First-principles data

formula; symmetry; method; formation energy per atom [eV per atom]; measured
marcasite-type OsSb2; -; AM05; 0.0; formation enthalpy = -22.2 kJ/mol (powder, high-temperature direct synthesis calorimetry)
Ba2PtIrO6 (barium platinum iridium oxide); C2/m, monoclinic; r2SCAN meta-GGA; -1.7; -
hexagonal TiB2; -; r²SCAN0; -1.2; formation enthalpy = -323.84 kJ/mol, or -1.1188 eV/atom (AlB2 type, 298 K)
trigonal Mg3Sb2; -; revTPSS; -0.4; formation enthalpy = -71.74 kcal/mol (α, 298 K)
Tl2Hg2NiCl8; C2/m; r²SCAN+U+rVV10; -0.9; -
Cs2LiMn(CN)6; C2/m; r2SCAN meta-GGA; -0.2; -
α-Cs3Sb2Cl9; P321, trigonal; revTPSS; -1.5; -
Y5AlGe2 (yttrium aluminum germanide); I4/mcm, tetragonal; r2SCAN meta-GGA; -0.7; -
Na3NpF8; I4/mmm; r2SCAN meta-GGA; -3.4; formation enthalpy = -3714 kJ/mol (298.15 K, derived from reaction data)
BiSbPo3; R3m, rhombohedral; r²SCAN+rVV10; -0.1; -
PtTe (platinum telluride); R-3m, rhombohedral; PBE0; -0.4; -
Ba5NbN4F2; Amm2, orthorhombic; r2SCAN meta-GGA; -1.8; -
Ca6Ge2N; P21/c; r2SCAN meta-GGA; -0.8; -